Compound & Symmetry & System & Theory & Remark & Result & observed \\
\hline
AlB5N5P & No. 156 & P = 4 GPa & PBE+D3(BJ) & - & cell parameter a 2.642 Å; c 18.04 Å; density ρ 2.773 g/cm³; average nearest-neighbor distance 1.599 Å; minimum first-shell coordination distance d_min of B 1.525 Å; maximum distance from B to its first-shell neighbors 1.800 Å & - \\
ordered W0.5Mo0.5N & No. 164 & -1% (0001) biaxial strain & DFT (PBEsol) & - & cell parameter a 2.803 Å; c 5.733 Å; density ρ 13.10 g/cm³; average nearest-neighbor distance 2.160 Å; minimum first-shell coordination distance d_min of N 2.159 Å; maximum distance from N to its first-shell neighbors 2.165 Å & - \\
orthorhombic nickel germanide & No. 62 & - & DFT-LDA & - & cell parameter a 5.236 Å; cell length b 3.429 Å; c 5.673 Å; density ρ 8.565 g/cm³; average nearest-neighbor distance 2.298 Å; minimum first-shell coordination distance d_min of Ge 2.298 Å & a = 5.4, b = 3.45, c = 5.85 Å (powder, X-ray diffraction, on the paper's own axes) \\
InAlPSb & Pmm2 & - & DFT (PBEsol) & - & cell parameter a 4.205 Å; cell length b 4.272 Å; c 6.007 Å; density ρ 4.532 g/cm³; average nearest-neighbor distance 2.522 Å; minimum first-shell coordination distance d_min of Al 2.437 Å & - \\
MnFePd3Ni3 & Pmmm & +2.4% uniaxial strain along [010] & r2SCAN meta-GGA & - & cell parameter a 3.653 Å; cell length b 3.826 Å; c 7.432 Å; density ρ 9.687 g/cm³; average nearest-neighbor distance 2.550 Å; minimum first-shell coordination distance d_min of Mn 2.645 Å & - \\
ScGaB2N4 & No. 38 & - & DFT (PBEsol) & - & cell parameter a 2.865 Å; cell length b 5.649 Å; c 8.837 Å; density ρ 4.467 g/cm³; average nearest-neighbor distance 1.716 Å; minimum first-shell coordination distance d_min of B 1.585 Å & - \\
Ir3Ge7-type molybdenum antimonide & - & P = 3 GPa & DFT (PBE) & - & cell parameter a 9.581 Å; density ρ 8.610 g/cm³; average nearest-neighbor distance 2.803 Å; minimum first-shell coordination distance d_min of Mo 2.791 Å; maximum distance from Mo to its first-shell neighbors 3.019 Å; volumetric strain -2.594 % & Mo3Sb7 (cubic Ir3Ge7-type, Im-3m) at ambient pressure: a = 9.569 Å (300 K, powder X-ray diffraction) \\
TaNbO5 & No. 6 & +1.6% (001) biaxial strain & DFT (PBEsol) & - & cell parameter a 3.900 Å; cell length b 3.915 Å; c 6.733 Å; density ρ 5.972 g/cm³; average nearest-neighbor distance 1.942 Å; minimum first-shell coordination distance d_min of Nb 1.872 Å & - \\
Li2EuSi6O14 & No. 5 & - & PBE+U & - & cell parameter a 13.93 Å; cell length b 8.116 Å; c 4.706 Å; lattice angle β of the conventional cell 90.30 deg & - \\
MgCdGeSiO6 & No. 146 & -3% (0001) biaxial strain & r2SCAN meta-GGA & - & cell parameter a 4.800 Å; c 14.53 Å; density ρ 5.730 g/cm³; average nearest-neighbor distance 1.846 Å; minimum first-shell coordination distance d_min of Mg 2.011 Å; maximum distance from Mg to its first-shell neighbors 2.215 Å & - \\
ZrTiV2Co4Si4 & Pm & -1% biaxial strain in the (001) plane & DFT (PBE) & - & cell parameter a 6.074 Å; cell length b 3.623 Å; c 7.000 Å; density ρ 6.350 g/cm³; average nearest-neighbor distance 2.362 Å; minimum first-shell coordination distance d_min of Si 2.234 Å & - \\
Lu2Co12Ge7 & No. 174 & - & DFT (PBE) & - & cell parameter a 9.309 Å; c 3.727 Å & - \\
WMoS2Te2 & No. 6 & uniaxial strain ε = +0.8% along [010] & PBE+D3(BJ) & - & cell parameter a 5.997 Å; cell length b 3.302 Å; c 12.99 Å; density ρ 7.737 g/cm³; average nearest-neighbor distance 2.520 Å; minimum first-shell coordination distance d_min of W 2.387 Å & - \\
FeTi2P2Cl2 & No. 8 & - & DFT (PBEsol) & doubtful & cell parameter a 12.73 Å; cell length b 3.270 Å; c 5.772 Å; density ρ 3.967 g/cm³; average nearest-neighbor distance 2.273 Å; lattice angle β of the conventional cell 97.75 deg & - \\
GeBi2Te4 & - & sheet & DFT (PBEsol) & - & cell parameter a 4.255 Å; average nearest-neighbor distance 2.996 Å; out-of-plane distance between the outermost atoms 11.11 Å; minimum first-shell coordination distance d_min of Bi 3.023 Å; maximum distance from Bi to its first-shell neighbors 3.220 Å & - \\
Hf2ZrTiN4 & No. 10 & - & DFT (PBEsol) & - & cell parameter a 5.445 Å; cell length b 3.153 Å; c 5.450 Å; density ρ 10.40 g/cm³; average nearest-neighbor distance 2.213 Å; lattice angle β of the conventional cell 109.6 deg & - \\
Sn2GeTe3 & P-3m1 & -2% biaxial strain in the (11-20) plane & DFT (PBEsol) & - & cell parameter a 4.278 Å; c 10.63 Å; density ρ 6.706 g/cm³; average nearest-neighbor distance 2.997 Å; minimum first-shell coordination distance d_min of Ge 2.924 Å; maximum distance from Ge to its first-shell neighbors 2.981 Å & - \\
YScGaN3 & No. 44 & +3% (001) biaxial strain & DFT (PBEsol) & - & cell parameter a 3.292 Å; cell length b 4.803 Å; c 9.355 Å; density ρ 5.515 g/cm³; average nearest-neighbor distance 2.220 Å; minimum first-shell coordination distance d_min of Y 2.321 Å & - \\
Gd2Ni12As7 & No. 174 & - & PBE+U & - & cell parameter a 9.363 Å; c 3.856 Å & - \\
Ca2InVO6 & C2/m & - & PBE+U & - & cell parameter a 9.538 Å; cell length b 5.587 Å; c 5.576 Å; lattice angle β of the conventional cell 124.4 deg & - \\
Ba3TaTi2O9 & P4/mmm & - & DFT (PBE) & - & cell parameter a 4.067 Å; c 12.30 Å; density ρ 6.798 g/cm³; average nearest-neighbor distance 2.172 Å; minimum first-shell coordination distance d_min of Ba 2.793 Å; maximum distance from Ba to its first-shell neighbors 2.993 Å & - \\
ZrNbCrN3 & Imm2 & -0.75% biaxial strain in the (001) plane & DFT (PBEsol) & - & cell parameter a 3.051 Å; cell length b 4.364 Å; c 9.242 Å; density ρ 7.508 g/cm³; average nearest-neighbor distance 2.115 Å; minimum first-shell coordination distance d_min of Nb 2.129 Å & - \\
NiZnSe2 & R-3m & - & DFT (PBE) & - & cell parameter a 3.631 Å; c 18.28 Å; density ρ 6.732 g/cm³; average nearest-neighbor distance 2.543 Å; minimum first-shell coordination distance d_min of Zn 2.700 Å; maximum distance from Zn to its first-shell neighbors 2.700 Å & - \\
PbSi3O8 & No. 71 & - & DFT (PBEsol) & - & cell parameter a 5.770 Å; cell length b 6.114 Å; c 6.395 Å; density ρ 6.175 g/cm³; average nearest-neighbor distance 1.820 Å & - \\
Pb3STe2 & I4/mmm & -1.6% biaxial strain in the (001) plane & r2SCAN meta-GGA & - & cell parameter a 4.442 Å; c 19.08 Å; density ρ 8.019 g/cm³; average nearest-neighbor distance 3.053 Å; minimum first-shell coordination distance d_min of S 2.958 Å; maximum distance from S to its first-shell neighbors 3.141 Å & - \\
ordered Mg0.8Zn0.2O & No. 12 & - & DFT (PBE) & - & cell parameter a 10.00 Å; cell length b 3.018 Å; c 7.387 Å; density ρ 4.152 g/cm³; average nearest-neighbor distance 2.123 Å; lattice angle β of the conventional cell 119.5 deg & - \\
Si2CO6 & No. 5 & - & DFT (PBE) & - & cell parameter a 7.672 Å; cell length b 4.881 Å; c 5.142 Å; density ρ 2.832 g/cm³; average nearest-neighbor distance 1.495 Å; lattice angle β of the conventional cell 91.03 deg & - \\
Ba2SmPaO6 & No. 225 & - & DFT (PBEsol) & - & cell parameter a 8.824 Å; density ρ 7.270 g/cm³; average nearest-neighbor distance 2.356 Å & a = 8.792 Å (X-ray powder camera) \\
CaCu5-type LaCo5 & No. 191 & -2% (0001) biaxial strain & DFT (PBE) & - & cell parameter a 4.935 Å; c 4.033 Å; density ρ 8.463 g/cm³; average nearest-neighbor distance 2.532 Å; minimum first-shell coordination distance d_min of Co 2.468 Å; maximum distance from Co to its first-shell neighbors 2.469 Å & unstrained LaCo5 (CaCu5 type, P6/mmm): density 8 g/cm³; unstrained LaCo5 (P6/mmm): a = 5.108, c = 3.95 Å (degassed, hydrogen removed) \\
BaCrNiO4 & No. 59 & - & PBE+U & - & cell parameter a 5.973 Å; cell length b 12.24 Å; c 5.281 Å & - \\
WC-type molybdenum mononitride & - & uniaxial strain ε = -1% along [1-100] & DFT (PBEsol) & - & cell parameter a 2.826 Å; c 2.834 Å; density ρ 9.258 g/cm³; average nearest-neighbor distance 2.160 Å; minimum first-shell coordination distance d_min of Mo 2.160 Å; maximum distance from Mo to its first-shell neighbors 2.168 Å & unstrained MoN (Bh (WC type), P-6m2): a = 2.86, c = 2.8 Å; unstrained MoN (phase not stated): density 9180 kg/m³ \\
Ba2HgGa2O6 & R-3m & - & DFT (PBEsol) & - & cell parameter a 5.960 Å; c 18.20 Å; density ρ 6.323 g/cm³; average nearest-neighbor distance 1.998 Å & - \\